Simulation summary

Formula & Symmetry & Case & experiment & Method & Remark & Bulk elastic modulus [GPa] \\
\hline
tetragonal Co1 Ni6 Si7 & P4/mmm & - & - & MACE-MPA-0 (machine-learned potential) & - & 178 \\
Ca2ZnO3 & P-3m1 & - & - & PBEsol & - & 133 \\
KGa6 & Pm-3m & - & - & PET-OMAD-S (machine-learned potential) & - & 37 \\
monoclinic O2 Sc6 Ti1 Zr1 & Cm & on the lattice of Sc6HfZrO2 & - & PBEsol & - & 84 \\
triclinic O1 P8 Se11 & P1 & - & - & MACE-MPA-0+D3(BJ) (machine-learned potential) & - & 18 \\
FePdAs & P4/nmm & - & - & PET-OMat-S (machine-learned potential) & - & 151 \\
monoclinic MoTe$_{2}$ (molybdenum ditelluride) & C2/m & - & MoTe2 (P63/mmc): bulk modulus 39.41 GPa (powder, synchrotron X-ray diffraction in a diamond anvil cell) & rVV10 & - & 41 \\
hexagonal Hf3 N4 Y1 & P6$_{3}$/mmc & - & - & PBEsol & - & 247 \\
cubic Ba2 O6 Se1 Zn1 & Fm$\bar{3}$m & - & - & PET-OMat-S (machine-learned potential) & - & 119 \\
tetragonal Co2 La1 Zn2 & I4/mmm & on the lattice of LaPt2Zn2 & - & MACE-MPA-0 (machine-learned potential) & - & 33 \\
tetragonal Lu1 O1 Sb1 Zn1 & P4/nmm & - & - & MACE-MPA-0 (machine-learned potential) & doubtful: it relaxed to a cell whose proportions differ from the given one's by over 8% & 87 \\
orthorhombic Ge1 Nb6 Ti1 & Amm2 & - & - & MACE-MPA-0 (machine-learned potential) & - & 170 \\
cubic Al1 Ca1 Ir1 Ti1 & F$\bar{4}$3m & - & - & B1WC & - & 139 \\
Cs2Cd2AsBi & P4mm & - & - & LDA & - & 28 \\
trigonal Ag1 Cl3 Na2 & P$\bar{3}$m1 & - & - & HSE06 & - & 30 \\
tetragonal F1 H5 Rb2 Sn1 & I4mm & - & - & AM05 & - & 14 \\
ZrTe2 & P63mc & - & - & r2SCAN+D3(BJ) & - & 25 \\
orthorhombic Al7 Cu2 Pt5 & Cmmm & - & - & PET-OMat-S (machine-learned potential) & - & 160 \\
cubic Ir1 Lu2 Ru1 & Fm$\bar{3}$m & on the lattice of Sc2RuIr & - & PBEsol & - & 248 \\
orthorhombic C3 In2 P6 & Cmmm & - & - & r2SCAN & - & 28 \\
MgHfZnCd & I4/mmm & - & - & PET-OMAD-S (machine-learned potential) & - & 82 \\
hexagonal Rb1 Se2 Yb1 & P6$_{3}$/mmc & on the lattice of KYbSe2 & - & r2SCAN & - & 53 \\
La4In5Se13 & Pbam & - & - & r2SCAN & - & 60 \\
orthorhombic Al2 B2 Co3 & Cmmm & - & - & MACE-MPA-0 (machine-learned potential) & - & 190 \\